Compound & Space group & System & Functional & Formation energy [eV/atom] & experiment \\
\hline
AlPS4 & I222 & - & rev-vdW-DF2 & -0.60 & - \\
wurtzite-derived Zn2SbN3 & - & - & HSE06 & 0.12 & - \\
AgSc4C2I & P-6m2 & - & PBEsol & -0.61 & - \\
NaSeO2F & Cc & - & r2SCAN & -1.56 & - \\
Pb5O9C2 & P21/c & - & r2SCAN+rVV10 & -1.42 & - \\
PbAl2Te3 & P-3m1 & - & rVV10 & -0.30 & - \\
AlBeTi2B & Pmma & - & r2SCAN & -0.52 & - \\
Ga2La2Br & P63/mmc & - & r2SCAN+rVV10 & -1.21 & - \\
ordered Mg0.5Zn0.5Te & I-42d & - & r2SCAN+rVV10 & -0.77 & - \\
Pd2Th2Se & I4/mmm & - & PBE & -1.16 & - \\
Ca2Nb2O7 & Cc & - & r2SCAN & -3.16 & Ca2Nb2O7 (P21): formation enthalpy = -3346 kJ/mol (298.15 K) \\
BeSrSiO4 & I-4 & - & r2SCAN+rVV10 & -3.23 & - \\
AuNa2 & I4/mmm & - & r2SCAN+rVV10 & -0.17 & - \\
TaSbO4 & C2/c & - & r2SCAN+rVV10 & -2.46 & - \\
P2S2BrCl & Pmn21 & - & r2SCAN+D4 & -0.36 & - \\
NbTl3O4 & P-3 & - & r2SCAN & -1.71 & - \\
BeRaCl4 & I41/a & - & r2SCAN+rVV10 & -2.33 & - \\
Zr5SiSb3 & P63/mcm & - & r2SCAN & -0.90 & - \\
NiLa4N4 & I4/mmm & - & PBEsol & -1.27 & - \\
Li2TlCu2Te3 & P-4m2 & no spin & r2SCAN & -0.49 & - \\
TiNa2O3 & P-1 & - & HSE06 & -2.50 & TiNa2O3 (cubic, Fm-3m): formation enthalpy = -1552.7 kJ/mol (298 K) \\
Li11Cu7Sb2 & P-3m1 & - & r2SCAN & -0.30 & - \\
CoLaGeH & P4/nmm & - & PBEsol & -0.68 & - \\
PdBaH3 & Pm-3m & - & r2SCAN & -0.54 & - \\
Na2Ge2Se5 & Cmcm & - & r2SCAN+rVV10 & -0.69 & - \\
PtSrGe & P213 & - & r2SCAN & -1.00 & - \\
OsSbSe & P21/c & - & r2SCAN & -0.24 & - \\
AuTeBr7 & Cm & - & r2SCAN+D4 & -0.25 & - \\
NbSe2Br2 & C2/m & - & rVV10 & -0.73 & - \\
AlBaRbF6 & F-43m & - & r2SCAN & -3.85 & - \\
Zn3Rh2Y & Cmm2 & - & PBEsol & -0.52 & - \\
KCO5N & Cm & - & r2SCAN & -1.14 & - \\